Compound, Space group, Case, Method, Remark, Result, experimental value
BaMgAgGa, R3m, +1.2% uniaxial strain along [0001], PET-OMAD-S (machine-learned potential), -, strain energy 0.441 meV/atom; applied uniaxial stress (σ > 0 for tension) 0.446 GPa, -
ScTi₄Tl₅, P4/mmm, -, DFT-PBEsol, -, E_f -0.03 eV/atom, -
Ti₂Pd₃Au₄, C2/m, -, PET-MAD-S 1.6 (machine-learned potential), -, softest optical mode frequency at q = 0 (negative if unstable) 64.20 1/cm, -
Sr₃Mo₂Se₇, I4/mmm, -, GAM, -, "near-Fermi-level density of states (DOS, window half-width ≈ 0.4 eV) 0.642 states/eV per atom; DOS spin polarization near E_F 62.85 %; maximum spin magnetic moment on a single atom 2.059 μ_B", -
TiRh4In3, I4/mmm, -, DFT-PBEsol, -, V/N 15.8 Å^3/atom, -
Pd₅SnPb, P4/mmm, -1% uniaxial strain along [001], PET-MAD-S 1.6 (machine-learned potential), -, V/N 18.0 Å^3/atom, -
Ge₃S₂Te₄, P3m1, at 3 GPa, r2SCAN+rVV10, -, volume strain ε_V -7.863 %, -
Ba₂BiSb₃S₈, Cm, -, rSCAN, -, hole effective mass (harmonic mean over directions) 1.009 m_e, -
Ba₄Zr₃Se₁₀, I4/mmm, on the lattice of Ba4Zr3S10, DFT-HSE06, -, calculated band-gap energy 0.24 eV, -
IrRh₅Al₈, P2/m, -1.5% biaxial strain in the (001) plane, PET-OMat-S (machine-learned potential), -, V/N 14.7 Å^3/atom, -
As4Se3, R-3m, -, rev-vdW-DF2, -, V/N 22.8 Å^3/atom, -
WCu6Al5, Cmmm, -, DFT-HSE06, -, E_f -0.06 eV/atom, -
wolframite-type indium orthoniobate, -, -, DFT-PBEsol, -, electron band mass 1.09 m_e, -
HgTl₂PbBr₄, C2/m, "-1.5% biaxial strain in the (100) plane, other dimensions held", DD-PBE0, -, calculated band-gap energy 2.47 eV, -
Cr₆AgSe₈, R3̄, -, PET-OMat-S (machine-learned potential), -, V/N 18.5 Å^3/atom, -
Ag₂YGaGeO₆, C2, -, DFT-PBEsol, -, hole effective mass (harmonic mean over directions) 1.579 m_e; median energy of optical transitions 6.944 eV, -
Li2S, Pnma, -, HSE06@PBE, -, "calculated direct gap E_g,dir 5.119 eV", -
Ru2NiAl3, P4/mmm, +0.8% uniaxial strain along [001], MACE-MPA-0 (machine-learned potential), -, V/N 13.2 Å^3/atom, -
CuC2N3, Cmcm, -, DD-r2SCANH, -, "calculated direct gap E_g,dir 4.403 eV", -
BeCu2SnSe4, Ama2, -, PET-OMat-S (machine-learned potential), -, E_f -0.34 eV/atom, -
rock-salt ZrN, Fm-3m, -, DFT-PBEsol, -, E_f -1.97 eV/atom, formation enthalpy -87 kcal/mol (298 K)
C₆H₄BCl₃N₂Se, C2/m, at 3 GPa, DFT (LDA), doubtful, electron band mass 2.60 m_e, -
Nb5V2, R-3m, -, DFT (LDA), -, V/N 15.9 Å^3/atom, -
HfGeO4, I41/a, +2.25% shear strain between [110] and [001], DFT-PBEsol, -, strain energy 1.275 meV/atom; shear stress component 1.753 GPa, -
B₃N₂As, R32, "-2.25% biaxial strain in the (0001) plane, other dimensions held", GFN1-xTB (tight binding), doubtful: it relaxed to a cell whose proportions differ from the given one's by over 8%, strain energy 17.02 meV/atom; average of the two in-plane principal stresses (tension taken as positive) -10.66 GPa, -
Ti₈Pt, I4/mmm, -, DFT-PBEsol, -, "near-Fermi-level density of states (DOS, window half-width ≈ 0.2 eV) 1.671 states/eV per atom", -
WMnFeGa, F-43m, -, DFT-r2SCAN, -, "near-Fermi-level density of states (DOS, window half-width ≈ 0.2 eV) 0.088 states/eV per atom; VRH shear modulus G 147.2 GPa; Hill-averaged Young's modulus 373.7 GPa; stiffness matrix element C11 441.4 GPa; stiffness matrix element C12 183.9 GPa; stiffness matrix element C44 161.0 GPa", -
CH₂Br₂, C2/c, -, HSE06+D3, -, electron band mass 0.82 m_e, -
tetradymite-type Sb₂SeTe₂, -, +5.4% shear strain between [1-100] and [0001], r2SCAN+D3(BJ), -, strain energy 3.817 meV/atom; shear stress component 0.595 GPa, -
Mg6SSeTe4, P3m1, -, PBEsol+D3, -, electron band mass 0.23 m_e, -
GdI₃O₉, P2₁/c, -, DFT-PBEsol, -, V/N 14.4 Å^3/atom, volume 15.49 Å³/atom (diffraction)
MnNiSi₄, P4/mmm, -, EV93, -, "near-Fermi-level density of states (DOS, window half-width ≈ 0.2 eV) 0.522 states/eV per atom", -